First-principles data

rock-salt OZn, +1% [001] uniaxial strain, lateral dimensions fixed by DFT (LDA) → calculated electronic band gap 1.03 eV [experimental value: unstrained OZn (wurtzite, P63mc): band gap 3.38 eV]
ferroelectric LiNbO3 (space group R3c), -2% biaxial strain in the (0001) plane by BLYP → calculated electronic band gap 3.30 eV [experimental value: unstrained LiNbO3 (R3c): optical gap 3.78 eV]
La-Ni-Ga compound LaNi₂Ga (space group R-3m) by AM05 → calculated electronic band gap 0.00 eV
As₂MgSi (space group Pna2₁) by DFT (LDA) → calculated electronic band gap 1.33 eV [experimental value: As2MgSi (I-42d): optical gap 1.83 eV (at an unstated temperature)]